V3Pt (Pm-3m): theory against experiment

### Lattice constant a
| source | value | notes |
|---|---|---|
| r2SCAN meta-GGA | 3.811 Å | calculated |
| GGA-PBEsol | 3.792 Å | calculated |
| expt. | 3.918 Å | diffraction |

### Volume
| source | value | notes |
|---|---|---|
| rMS-RPBEl | 13.82 Å³/atom | calculated |
| SevenNet-l3i5 (machine-learned potential) | 14.08 Å³/atom | calculated |
| PET-OMAD-S (machine-learned potential) | 13.53 Å³/atom | calculated |
| DFT-LDA | 13.27 Å³/atom | calculated |
| GGA-PBE | 14.04 Å³/atom | calculated |
| GGA-PBEsol | 13.63 Å³/atom | calculated |
| r2SCAN meta-GGA | 13.84 Å³/atom | calculated |
| expt. | 15.04 Å³/atom | diffraction |